| compound | space group | case | theory | result | experiment |
|---|---|---|---|---|---|
| TeS | P1 | - | DFT-PBEsol | mean atomic volume 26.2 Å³/atom | - |
| YSn3 | Pm-3m | on the lattice of USn3 | DFT-r2SCAN | elastic tensor component C44 30.54 GPa; ν_VRH 0.368; polycrystalline longitudinal sound velocity 3.574 km/s; isotropic aggregate V_S 1.635 km/s; elastic-constant Debye temperature T_D 186.1 K | unstrained YSn3 (Pm-3m): Debye temperature = 210 K (calorimetric) |